Simulation summary

| Crystal | Space group | Theory | Result | measured |
|---|---|---|---|---|
| Al2 Co3 Ni1 Pt4 | Amm2 | PBEsol | Voigt-Reuss-Hill Poisson ratio ν_VRH 0.305; longitudinal sound velocity v_l (polycrystalline) 5.074 km/s; polycrystalline transverse sound velocity 2.689 km/s; elastic Debye temperature θ_D 381.7 K | - |
| titanium nitride | - | PBEsol | Voigt-Reuss-Hill Poisson ratio ν_VRH 0.229; longitudinal sound velocity v_l (polycrystalline) 10.12 km/s; polycrystalline transverse sound velocity 5.996 km/s; elastic Debye temperature θ_D 940.2 K | Poisson's ratio = 0.25, longitudinal speed of sound = 9.4 km/s (Brillouin scattering), transverse speed of sound = 5.72 km/s (Brillouin scattering), Debye temperature = 636 K (rock-salt (B1)) |
| Au6Cu | I4/mmm | PBEsol | Voigt-Reuss-Hill Poisson ratio ν_VRH 0.421; longitudinal sound velocity v_l (polycrystalline) 3.425 km/s; polycrystalline transverse sound velocity 1.267 km/s; elastic Debye temperature θ_D 169.2 K | - |
| Co3IrAlGa3 | Pmmm | r2SCAN | Voigt-Reuss-Hill Poisson ratio ν_VRH 0.306; longitudinal sound velocity v_l (polycrystalline) 5.722 km/s; polycrystalline transverse sound velocity 3.027 km/s; elastic Debye temperature θ_D 438.4 K | - |
| CaYAuSn | F-43m | PBEsol | Voigt-Reuss-Hill Poisson ratio ν_VRH 0.301 | - |
| Al2 Fe1 Mn3 Zn2 | Fmmm | r2SCAN | Voigt-Reuss-Hill Poisson ratio ν_VRH 0.237; longitudinal sound velocity v_l (polycrystalline) 5.828 km/s; polycrystalline transverse sound velocity 3.422 km/s; elastic Debye temperature θ_D 476.5 K | - |
| nickel orthosilicate | Fd-3m | PBEsol | Voigt-Reuss-Hill Poisson ratio ν_VRH 0.320; longitudinal sound velocity v_l (polycrystalline) 7.992 km/s; polycrystalline transverse sound velocity 4.110 km/s; elastic Debye temperature θ_D 653.5 K | longitudinal speed of sound = 8.486 km/s (spinel, single crystal, 298 K, Hill average of single-crystal constants, Brillouin scattering), transverse speed of sound = 4.5 km/s (spinel, polycrystal, sample density 5.12 g/cm3), Debye temperature = 708 K (single crystal, from elastic constants, mean sound speed from measured single-crystal elastic constants); Ni2SiO4 (olivine, Pnma): Poisson's ratio = 0.29 (single crystal, 298 K, Hill average of single-crystal constants, Brillouin scattering) |
| Co3PtAl4 | Im-3m | r2SCAN | Voigt-Reuss-Hill Poisson ratio ν_VRH 0.263; longitudinal sound velocity v_l (polycrystalline) 6.240 km/s; polycrystalline transverse sound velocity 3.540 km/s; elastic Debye temperature θ_D 508.0 K | - |
| Bi1 La3 Te2 | C2/m | PET-OMAD-S (machine-learned potential) | Voigt-Reuss-Hill Poisson ratio ν_VRH 0.366; longitudinal sound velocity v_l (polycrystalline) 3.211 km/s; polycrystalline transverse sound velocity 1.476 km/s; elastic Debye temperature θ_D 153.5 K | - |
| Ni1 O6 Sb1 Sr2 | Fm-3m | r2SCAN | Voigt-Reuss-Hill Poisson ratio ν_VRH 0.248; longitudinal sound velocity v_l (polycrystalline) 6.964 km/s; polycrystalline transverse sound velocity 4.031 km/s; elastic Debye temperature θ_D 581.8 K | - |
| Nb3CoC4 | Pm-3m | PBEsol | Voigt-Reuss-Hill Poisson ratio ν_VRH 0.257; longitudinal sound velocity v_l (polycrystalline) 8.483 km/s; polycrystalline transverse sound velocity 4.851 km/s; elastic Debye temperature θ_D 733.1 K | - |
| Mo1 Ni5 | F-43m | HSE06 | Voigt-Reuss-Hill Poisson ratio ν_VRH 0.365 | - |